Simulation summary

Experimentally, NbPt2 (Immm) has a = 2.801, b = 3.951, c = 8.459 Å (diffraction, on the paper's own axes). r2SCAN gives NbPt₂ (Immm) (-0.8% biaxial strain in the (001) plane) a lattice parameter a of 2.784 Å, a b-axis length of 3.938 Å, a length of lattice vector c of 8.575 Å, a calculated density of 17.06 g/cm³, an average nearest-neighbour interatomic distance of 2.784 Å and a smallest first-neighbour distance of niobium of 2.784 Å.
r2SCAN gives KZrF₅ (Immm) a lattice parameter a of 4.188 Å, a b-axis length of 7.417 Å, a length of lattice vector c of 9.117 Å, a calculated density of 2.642 g/cm³ and an average nearest-neighbour interatomic distance of 2.084 Å.
When Ag3PS4 (Pmn21) is measured, a = 7.638, b = 6.853, c = 6.498 Å (single crystal, 296 K, single-crystal XRD, on the paper's own axes). r2SCAN predicts that Ag3PS4 (Pmn21) (-1% biaxial strain in the (100) plane) has a lattice parameter a of 7.718 Å, a b-axis length of 6.840 Å, a length of lattice vector c of 6.445 Å, a calculated density of 4.713 g/cm³, an average nearest-neighbour interatomic distance of 2.229 Å and a smallest first-neighbour distance of sulfur of 2.046 Å.
r2SCAN predicts that W₂TiSi₂C₅ (R3m) (+3% uniaxial strain along [0001]) has a lattice parameter a of 3.128 Å, a length of lattice vector c of 42.74 Å, a calculated density of 7.315 g/cm³, an average nearest-neighbour interatomic distance of 1.960 Å, a smallest first-neighbour distance of titanium of 1.990 Å and a maximum first-shell bond length around titanium of 2.192 Å.
Measurements on AlNbO4 (C2/m) find a = 12.156, b = 3.735, c = 6.489 Å (X-ray powder diffraction, on the paper's own axes). r2SCAN gives monoclinic aluminum orthoniobate (-1% biaxial strain in the (001) plane) a lattice parameter a of 12.01 Å, a b-axis length of 3.729 Å, a length of lattice vector c of 6.518 Å, a calculated density of 4.389 g/cm³, an average nearest-neighbour interatomic distance of 1.847 Å and a smallest first-neighbour distance of oxygen of 1.793 Å.
PBEsol gives Hf₃Pt₂ (C2/m) a lattice parameter a of 7.821 Å, a b-axis length of 4.516 Å, a length of lattice vector c of 5.800 Å, a calculated density of 15.01 g/cm³, an average nearest-neighbour interatomic distance of 2.722 Å and an avg. distance from Hf to its 4 NNs of 2.757 Å.
When Sc6WO12 (R-3) is measured, a = 9.326, c = 8.826 Å (diffraction). HSE06 gives Sc6WO12 (R-3) a lattice parameter a of 9.235 Å, a length of lattice vector c of 8.716 Å, a calculated density of 4.996 g/cm³, an average nearest-neighbour interatomic distance of 1.989 Å, a smallest first-neighbour distance of oxygen of 1.912 Å and a maximum first-shell bond length around oxygen of 2.210 Å.
HSE06 predicts that CdGaAlSSe₃ (P1) (-2% biaxial strain in the (001) plane) has a lattice parameter a of 5.638 Å, a b-axis length of 5.684 Å, a length of lattice vector c of 6.742 Å, a calculated density of 4.533 g/cm³, an average nearest-neighbour interatomic distance of 2.366 Å and a smallest first-neighbour distance of cadmium of 2.547 Å.
PBEsol gives Ba₄Li₃AgAs₄ (Imm2) a lattice parameter a of 4.579 Å, a b-axis length of 17.45 Å, a length of lattice vector c of 7.923 Å, a calculated density of 5.131 g/cm³, an average nearest-neighbour interatomic distance of 2.891 Å and an avg. distance from Ba to its 12 NNs of 3.426 Å.
r2SCAN gives Ba₂ZnF₆ (P-3m1) (+0.75% uniaxial strain along [0001]) a lattice parameter a of 5.773 Å, a length of lattice vector c of 4.532 Å, a calculated density of 5.763 g/cm³, an average nearest-neighbour interatomic distance of 2.191 Å, a smallest first-neighbour distance of barium of 2.768 Å and a maximum first-shell bond length around barium of 2.892 Å.
HSE06 gives Hg2Zn3S5 (R3m) (-1% uniaxial strain along [11-20]) a lattice parameter a of 3.964 Å, a length of lattice vector c of 49.22 Å, a calculated density of 5.676 g/cm³, an average nearest-neighbour interatomic distance of 2.386 Å, a smallest first-neighbour distance of sulfur of 2.333 Å and a maximum first-shell bond length around sulfur of 2.523 Å.
When SiAs (C2/m) is measured, b = 3.668, c = 9.529 Å (X-ray diffraction, on the paper's own axes). When SiAs (C2/m) at ambient pressure is measured, the density is 3.76 g/cm³. r²SCAN+D3(BJ) predicts that monoclinic silicon monoarsenide (C2/m) (at 3 GPa) has a lattice parameter a of 15.26 Å, a b-axis length of 3.642 Å, a length of lattice vector c of 9.229 Å, a calculated density of 4.114 g/cm³, an average nearest-neighbour interatomic distance of 2.334 Å and a smallest first-neighbour distance of arsenic of 2.352 Å.
r2SCAN gives HfZrSn (P4/nmm) a lattice parameter a of 4.143 Å, a length of lattice vector c of 7.936 Å, a calculated density of 9.468 g/cm³ and an average nearest-neighbour interatomic distance of 2.950 Å.
In experiments on MoSe2 (R3m), a = 3.292, c = 19.392 Å (3R). In experiments on MoSe2 (2H, P63/mmc), the density is 6.9 g/cm³. r²SCAN+D3(BJ) predicts that 3R-MoSe2 (R3m) has a lattice parameter a of 3.305 Å, a length of lattice vector c of 19.45 Å, a calculated density of 6.871 g/cm³, an average nearest-neighbour interatomic distance of 2.526 Å, a smallest first-neighbour distance of molybdenum of 2.526 Å and a maximum first-shell bond length around molybdenum of 2.527 Å.
r2SCAN gives NbCoNiSi2 (I-4m2) a lattice parameter a of 3.602 Å, a length of lattice vector c of 9.816 Å, a calculated density of 6.955 g/cm³ and an average nearest-neighbour interatomic distance of 2.336 Å.
In experiments on unstrained LiNbO2 (P63/mmc), a = 2.921, c = 10.459 Å (diffraction). r2SCAN gives LiNbO2 (P63/mmc) (+3% uniaxial strain along [11-20]) a lattice parameter a of 2.909 Å, a length of lattice vector c of 10.38 Å, a calculated density of 5.653 g/cm³, an average nearest-neighbour interatomic distance of 2.090 Å, a smallest first-neighbour distance of oxygen of 2.079 Å and a maximum first-shell bond length around oxygen of 2.157 Å.
HSE06 gives Mg₃Nb₂O₈ (C2/m) (-3% uniaxial strain along [001]) a lattice parameter a of 10.49 Å, a b-axis length of 6.135 Å, a length of lattice vector c of 5.024 Å, a calculated density of 4.255 g/cm³, an average nearest-neighbour interatomic distance of 1.891 Å and a smallest first-neighbour distance of niobium of 1.823 Å.
r2SCAN predicts that common salt (P4₂/mnm) (remark: doubtful: two programs disagree under PBEsol) has a lattice parameter a of 7.297 Å and a length of lattice vector c of 4.579 Å.
r2SCAN predicts that Cs₄AgI₃ (Cmmm) (at 4 GPa) has a lattice parameter a of 11.56 Å, a b-axis length of 14.22 Å, a length of lattice vector c of 4.271 Å, a calculated density of 4.822 g/cm³, an average nearest-neighbour interatomic distance of 3.530 Å and a smallest first-neighbour distance of silver of 3.474 Å.
r2SCAN predicts that MgCdO₂ (R-3m) has a lattice parameter a of 3.139 Å, a length of lattice vector c of 15.72 Å, a calculated density of 6.267 g/cm³ and an average nearest-neighbour interatomic distance of 2.192 Å.
r2SCAN gives NaLiRaSnSe₄ (I-4) a lattice parameter a of 7.393 Å, a length of lattice vector c of 8.641 Å, a calculated density of 4.856 g/cm³, an average nearest-neighbour interatomic distance of 2.709 Å, a smallest first-neighbour distance of tin of 2.536 Å and a maximum first-shell bond length around tin of 2.536 Å.
r2SCAN predicts that In₄SbPBi₂ (I-4) has a lattice parameter a of 6.498 Å, a length of lattice vector c of 12.91 Å, a calculated density of 6.277 g/cm³, an average nearest-neighbour interatomic distance of 2.704 Å, a smallest first-neighbour distance of antimony of 2.831 Å and a maximum first-shell bond length around antimony of 2.831 Å.
r2SCAN gives Zr₂Zn₂GaAl (P-6m2) a lattice parameter a of 4.293 Å, a length of lattice vector c of 6.483 Å, a calculated density of 6.579 g/cm³ and an average nearest-neighbour interatomic distance of 2.639 Å.
HSE06 predicts that RbLi₂ScSb₂ (P-3m1) has a lattice parameter a of 4.617 Å, a length of lattice vector c of 8.785 Å, a calculated density of 3.971 g/cm³ and an average nearest-neighbour interatomic distance of 2.929 Å.
r2SCAN predicts that IrIn₂ (C2/m) (+1.5% biaxial strain in the (001) plane) has a lattice parameter a of 9.740 Å, a b-axis length of 3.887 Å, a length of lattice vector c of 7.373 Å, a calculated density of 11.40 g/cm³, an average nearest-neighbour interatomic distance of 2.737 Å and a smallest first-neighbour distance of indium of 2.742 Å.
r2SCAN gives LiHg₂TlSe₂S₂ (C2) a lattice parameter a of 13.31 Å, a b-axis length of 5.975 Å, a length of lattice vector c of 5.971 Å, a calculated density of 6.518 g/cm³, an average nearest-neighbour interatomic distance of 2.511 Å and a β (conventional cell) of 116.5 deg.
Measurements on unstrained AgC2N3 (P3121) find a = 3.601, c = 22.868 Å (single crystal, X-ray diffraction). r2SCAN predicts that trigonal AgC2N3 (P3121) (+1% uniaxial strain along [1-100]) (remark: doubtful: two programs disagree under PBEsol) has a lattice parameter a of 3.553 Å.
r2SCAN gives CdZn₃SeTe₃ (R3m) (at 2 GPa) a lattice parameter a of 4.275 Å, a length of lattice vector c of 41.84 Å, a calculated density of 5.793 g/cm³ and an average nearest-neighbour interatomic distance of 2.568 Å.
In experiments on CsPbI3 (Pnma), a = 8.864, b = 12.484, c = 8.578 Å (295 K, diffraction, on the paper's own axes). PBEsol gives delta-caesium lead iodide a lattice parameter a of 10.42 Å, a b-axis length of 4.761 Å, a length of lattice vector c of 17.64 Å, a calculated density of 5.472 g/cm³, an average nearest-neighbour interatomic distance of 3.293 Å and an avg. distance from Cs to its 9 NNs of 3.929 Å.
In the lab, Zn4InGaO7 (P63/mmc) shows a = 3.285, c = 32.906 Å (single crystal, single-crystal XRD). r2SCAN gives Zn₄InGaO₇ (P6₃/mmc) a lattice parameter a of 3.279 Å, a length of lattice vector c of 32.84 Å, a calculated density of 6.061 g/cm³, an average nearest-neighbour interatomic distance of 1.970 Å, a smallest first-neighbour distance of gallium of 1.893 Å and a maximum first-shell bond length around gallium of 1.970 Å.
HSE06 gives Ra₂AuInO₄ (P4/mmm) (+1.5% biaxial strain in the (110) plane) a lattice parameter a of 4.227 Å, a length of lattice vector c of 8.694 Å, a calculated density of 8.850 g/cm³, an average nearest-neighbour interatomic distance of 2.271 Å, a smallest first-neighbour distance of indium of 2.114 Å and a maximum first-shell bond length around indium of 2.335 Å.
r2SCAN predicts that Y₂ScRh₃Ni₃In₃ (Imm2) (-0.5% biaxial strain in the (010) plane) has a lattice parameter a of 4.590 Å, a b-axis length of 13.94 Å, a length of lattice vector c of 6.348 Å, a calculated density of 8.600 g/cm³, an average nearest-neighbour interatomic distance of 2.732 Å and a smallest first-neighbour distance of rhodium of 2.691 Å.